Computed values

We ran DFT-r2SCAN on Pt3Zn3Sn2 (space group Pmm2) (+2% uniaxial strain along [100], other dimensions held) and found that its DOS within ~0.2 eV of EF is 0.279 states/eV per atom, its total energy per atom referenced to zero strain is 2.374 meV/atom and its uniaxial stress σ (positive in tension) is 2.175 GPa.
When Bi4SeS (space group Pc) is calculated with DFT-PBEsol, the DOS within ~0.4 eV of EF is 0.472 states/eV per atom.
We ran DFT-PBE on CdZn2Sc2O6 (space group R3m) and found that its hole effective mass (harmonic mean over directions) is 1.119 m₀.
We ran SCAN on Mo2S2SeTe (space group P3m1) (under uniaxial strain of -2% in the [11-20] direction) and found that its calculated bandgap is 0.19 eV.
When cubic ZrO2 (space group Fm-3m) is calculated with SCAN (remark: doubtful), the minimum optical phonon frequency ω_min at the Γ point (imaginary modes negative) is 231.7 cm-1.
When Ag5PS4Cl2 (space group Amm2) is calculated with DFT-PBE, the ΔHf is -0.31 eV/atom.
We ran DFT-PBE on hexagonal MnNiGe (space group P6_3/mmc) (ε_biax = -3% in the (0001) plane) and found that its cell volume per atom is 12.1 Å^3/atom.
When a 2D form of BiSbSeTe2 (+3% in-plane uniaxial strain perpendicular to the shortest lattice vector) is calculated with DFT-r2SCAN, the in-plane lateral strain is -0.607 %.
We ran DFT-r2SCAN on ZrCo6Ge3Si3 (space group P-6m2) (at 3 GPa) and found that its lattice parameter a is 4.916 Å, its lattice parameter c is 7.577 Å, its density ρ is 7.822 g cm⁻³, its ⟨dNN⟩ is 2.369 Å, its minimum distance from Zr to its nearest neighbors is 2.603 Å and its maximum distance from Zr to its first-shell neighbors is 3.127 Å.
When Tl-2201 (Tl2Ba2CuO6) (space group I4/mmm) (+3% biaxial (100) strain at constant perpendicular cell length) is calculated with DFT-PBE, the calculated bandgap is 0.00 eV.
Experiment gives Ag5Pb2O6 (P-31m) a volume of 15.03 Å³/atom (diffraction). We ran PET-OMat-S (machine-learned potential) on Ag5Pb2O6 (space group P-31m) and found that its cell volume per atom is 15.8 Å^3/atom.
We ran DFT-PBEsol on Sc2In2GaN5 (space group R3m) and found that its cell volume per atom is 11.4 Å^3/atom.
When HfZr3CN3 (space group R3m) is calculated with PET-OMat-S (machine-learned potential), the ΔHf is -1.62 eV/atom.
When InGaAlN3 (space group Cm) is calculated with SevenNet-0 (machine-learned potential), the elastic-constant Debye temperature TD is 546.1 K.
We ran vdW-DF-cx on TaTi3Si4 (space group Pm) and found that its DOS within ~0.2 eV of EF is 0.480 states/eV per atom.
We ran PET-MAD-S 1.6+D3(BJ) (machine-learned potential) on HfZrBr8 (space group P2) and found that its Hill-averaged shear modulus GH is 7.86 GPa, its polycrystalline Young's modulus (Hill) is 19.49 GPa and its Poisson's ratio (Voigt–Reuss–Hill average) is 0.240.
When Ga3NPAs (space group P3m1) (ε_biax = +2.4% in the (11-20) plane) is calculated with DFT-PBEsol, the lattice parameter a is 3.736 Å, the lattice parameter c is 9.347 Å, the density ρ is 4.942 g cm⁻³, the ⟨dNN⟩ is 2.190 Å, the minimum distance from Ga to its nearest neighbors is 1.971 Å and the maximum distance from Ga to its first-shell neighbors is 2.509 Å.
We ran DFT-PBE on D022 NbPd3 (space group I4/mmm) and found that its DOS within ~0.4 eV of EF is 0.525 states/eV per atom.
When Ni4SiGe3 (space group Pm) (-1.5% biaxial strain in the (010) plane) is calculated with DFT-PBEsol, the cell volume per atom is 12.7 Å^3/atom.
We ran DFT (LDA) on Ga4S3Te3 (space group C2/m) (remark: doubtful: it includes the strain energy of another functional's geometry) and found that its ΔHf is -0.33 eV/atom.
We ran CHGNet 0.3.0 (machine-learned potential) on CaBi2O4 (space group Cmcm) and found that its energy relative to the R3m phase is 25.43 meV/atom.
When HgBe4Te5 (space group I-4) is calculated with DFT-r2SCAN, the hole effective mass (harmonic mean over directions) is 0.296 m₀.
Experimentally, unstrained PbS (Fm-3m) has a Poisson's ratio of 0.28 (300 K, ultrasonic pulse-echo) and a transverse speed of sound of 2.05 km/s (from the shear modulus and density). Experimentally, unstrained PbS (cubic, Fm-3m) has a Debye temperature of 227 K (single crystal). Experimentally, unstrained PbS (galena, Fm-3m) has a longitudinal speed of sound of 3.77 km/s (mean value for mineral). We ran vdW-DF-cx on PbS (space group Fm-3m) (cell parameters taken from PbSe) and found that its Poisson's ratio (Voigt–Reuss–Hill average) is 0.208, its longitudinal wave speed cL in a polycrystal is 3.304 km s⁻¹, its shear sound speed (polycrystalline) is 2.007 km s⁻¹ and its elastic-constant Debye temperature TD is 213.8 K.
We ran DFT-PBEsol on LaMnSi2 (space group Cmcm) (-3% biaxial (100) strain at constant perpendicular cell length) (remark: doubtful) and found that its total energy per atom referenced to zero strain is 29.57 meV/atom.